Formation energy: calculated and measured

K2CuCl4·2H2O (P42/mnm)
- calculated, r²SCAN+rVV10: -1.396 eV/atom
- lab: -1707.1 kJ/mol for K2CuCl4(H2O)2, or -1.361 eV/atom (formation enthalpy)

naumannite (Ag2Se)
- calculated, GGA-PBEsol: -0.053 eV/atom
- calculated, r²SCAN+D4: -0.132 eV/atom
- calculated, GGA-PBE: -0.072 eV/atom
- calculated, r²SCAN: -0.133 eV/atom
- calculated, MACE-MPA-0+D3(BJ) (machine-learned potential): -0.076 eV/atom
- lab: -38 kJ/mol, or -0.131 eV/atom (formation enthalpy, 298 K)

CsBF4 (Pnma)
- calculated, SevenNet-0 (machine-learned potential): -3.013 eV/atom
- calculated, GGA-PBEsol: -3.067 eV/atom
- calculated, r²SCAN: -3.261 eV/atom
- calculated, r²SCAN+rVV10: -3.293 eV/atom
- calculated, HSE: -3.186 eV/atom
- lab: -1887.8 kJ/mol, or -3.261 eV/atom (formation enthalpy, 298 K)
- lab: -1888 kJ/mol, or -3.261 eV/atom (formation enthalpy, 298.15 K, National Bureau of Standards critical evaluation of thermochemical measurements)

beta-HfNi3
- calculated, r²SCAN: -0.5 eV/atom
- lab: -200 kJ/mol, or -0.52 eV per atom (formation enthalpy)

2H-CdI2 (P-3m1)
- calculated, PET-OMAD-S+D3(BJ) (machine-learned potential): -0.882 eV/atom
- calculated, rev-vdW-DF2: -0.569 eV/atom
- calculated, r²SCAN: -0.728 eV/atom
- calculated, PBEsol+D3(BJ): -1.016 eV/atom
- calculated, PBE+D3: -0.955 eV/atom
- lab: -203 kJ/mol, or -0.701 eV/atom (formation enthalpy, CdI2 type)
- lab: -48 kcal/mol, or -0.694 eV/atom (formation enthalpy, CdI2 type, 298 K)
- lab: -204 kJ/mol, or -0.705 eV/atom (formation enthalpy, CdI2 type)

α-Cd3P2 (P42/nmc)
- calculated, LDA: -0.022 eV/atom
- calculated, r²SCAN: -0.15 eV/atom
- calculated, HSE: -0.134 eV/atom
- calculated, SCAN: -0.114 eV/atom
- calculated, PBE0: -0.136 eV/atom
- lab: -120 kJ/mol, or -0.24 eV/atom (formation enthalpy, 298 K, thermochemical tables)
- lab: -27.4 kcal/mol, or -0.238 eV/atom (formation enthalpy, 298 K)
- lab: -113 kJ/mol, or -0.23425 eV/atom (formation enthalpy, 298 K)
- lab: -100.9 kJ/mol, or -0.20909 eV/atom (formation enthalpy, 298 K)

ferrosilite (FeSiO3) (Pbca)
- calculated, HSE: -2.391 eV/atom
- calculated, RPBE: -1.889 eV/atom
- calculated, GGA-PBE: -2 eV/atom
- calculated, LAK: -2.37 eV/atom
- calculated, PBE0: -2.4 eV/atom
- lab: -1194 kJ/mol, or -2.4752 eV/atom (formation enthalpy, ferrosilite, 298 K)
- lab: -1194.4 kJ/mol, or -2.4758 eV/atom (formation enthalpy, ferrosilite, 298.15 K)
- lab: -285 kcal/mol, or -2.472 eV/atom (formation enthalpy, orthoferrosilite)

Mg(ClO4)2·6H2O (Pmn21)
- calculated, r²SCAN+D3: -0.909 eV/atom
- lab: -2446 kJ/mol for Mg(ClO4)2(H2O)6, or -0.8742 eV/atom (formation enthalpy, 298 K)

M-YTaO4 (C2/c)
- calculated, GGA-PBEsol: -3.368 eV/atom
- calculated, HSE: -3.391 eV/atom
- calculated, GGA-PBE: -3.257 eV/atom
- calculated, SevenNet-0+D3(BJ) (machine-learned potential): -3.347 eV/atom
- calculated, r²SCAN: -3.561 eV/atom
- lab: -2067 kJ/mol, or -3.571 eV/atom (formation enthalpy, powder, 298 K, oxide melt solution calorimetry)

KBrO3 (R3m)
- calculated, LAK: -0.803 eV/atom
- calculated, SevenNet-0+D3(BJ) (machine-learned potential): -0.819 eV/atom
- calculated, r²SCAN: -0.667 eV/atom
- calculated, GGA-PBE: -0.555 eV/atom
- calculated, GGA-PBEsol: -0.763 eV/atom
- lab: -360.2 kJ/mol, or -0.7466 eV/atom (formation enthalpy, 298 K)

KIO2F2 (Pca21)
- calculated, HSE: -1.449 eV/atom
- calculated, SevenNet-l3i5 (machine-learned potential): -1.55 eV/atom
- calculated, GGA-PBEsol: -1.565 eV/atom
- calculated, PBE0: -1.434 eV/atom
- calculated, r²SCAN: -1.55 eV/atom
- lab: -876.6 kJ/mol, or -1.514 eV/atom (formation enthalpy, single crystal, 298 K)

orthorhombic CrB
- calculated, LDA: -0.577 eV/atom
- calculated, r²SCAN+rVV10: -0.437 eV/atom
- calculated, GGA-PBEsol: -0.577 eV/atom
- calculated, GGA-PBE: -0.526 eV/atom
- calculated, r²SCAN: -0.417 eV/atom
- lab: -75.4 kJ/mol, or -0.391 eV/atom (formation enthalpy, orthorhombic)
- lab: -78.9 kJ/mol, or -0.409 eV/atom (formation enthalpy, orthorhombic, 298 K)
- lab: -75.31 kJ/mol, or -0.3903 eV/atom (formation enthalpy, 298 K)